DFT results

Compound & Symmetry & Functional & Calculated band gap [eV] & experimental value \\
\hline
CdCu₂S₂SiTe₂ & #5 & HSE06 hybrid DFT & 1.62 & - \\
indium niobium oxide InNb₃O₉ & #9 & HSE06 hybrid DFT & 3.73 & - \\
CaLaO₆SbSr & #2 & HSE06 hybrid DFT & 5.35 & - \\
hafnium zirconium carbide HfZr₄C₄ & #2 & r2SCAN meta-GGA & 0.00 & - \\
Ba₁₂La₇Nb₈O₆₀ScTi₈ & #156 & HSE06 hybrid DFT & 4.08 & - \\
Bi8In4TaNb3O28 & P2/m & HSE06 hybrid DFT & 3.16 & - \\
calcium palladium fluoride CaPdF₆ & #148 & HSE06 hybrid DFT & 4.51 & - \\
SrLuCuS3 & Cmcm & HSE06 hybrid DFT & 2.26 & - \\
ordered Tl₃Cd₀.₁₂₅Zn₀.₈₇₅Cl₅ & #119 & HSEsol & 3.90 & - \\
stannite-type Cu₂HgSnTe₄ & - & HSE06 hybrid DFT & 0.37 & - \\
phoenicochroite (dilead chromate oxide) & - & HSE06 hybrid DFT & 2.65 & Pb2CrO5 (C2/m): band gap = 2.4 eV (film, spectral photoconductivity) \\
chalcopyrite copper aluminium disulphide & #122 & an optimally tuned hybrid with spin-orbit coupling & 3.56 & band gap = 3.5 eV (chalcopyrite, direct) \\